polydymite (trinickel tetrasulfide) by r²SCAN -> E_f -0.49 eV per atom [experimental value: formation enthalpy = -301.1 kJ/mol (298.15 K, assessed value in thermochemical tables)]
trigonal lutetium(III) hydride by HSE06 -> E_f -0.65 eV per atom
CdSnSbP (Cc, monoclinic) by r2SCAN+rVV10 -> E_f -0.09 eV per atom
CdZn2O3 (Cmc21) by r2SCAN+rVV10 -> E_f -1.51 eV per atom
PrAgOSe (P4/nmm, tetragonal) by HSE06 -> E_f -2.04 eV per atom
1H-CaAlSi, no spin by r²SCAN -> E_f -0.45 eV per atom
BiMnVO5 (P-1, triclinic) by r2SCAN+U -> E_f -2.08 eV per atom
Ti2InN MAX phase by r2SCAN+rVV10 -> E_f -1.26 eV per atom
Ba8Sr7Bi8In8RhO48 (P1) by B3LYP -> E_f -1.91 eV per atom
Cu2ZnGeTe3S (P1, triclinic) by r²SCAN -> E_f -0.29 eV per atom
PdPt8Sn7S8 (P1, triclinic) by r²SCAN -> E_f -0.54 eV per atom
Bi3HfGe6O18 (P1, triclinic) by r²SCAN -> E_f -1.79 eV per atom
Hf2In4Ga (P4/mbm) by r²SCAN -> E_f -0.29 eV per atom
Ca3Ti2O7 (Cmc21, orthorhombic) by PBE0 -> E_f -3.25 eV per atom [experimental value: formation enthalpy = -4004 kJ/mol (298 K)]
CaNiIrSi2 (I-4m2, tetragonal) by r²SCAN -> E_f -0.81 eV per atom
spinel Y2MgS4 by HSE06 -> E_f -2.12 eV per atom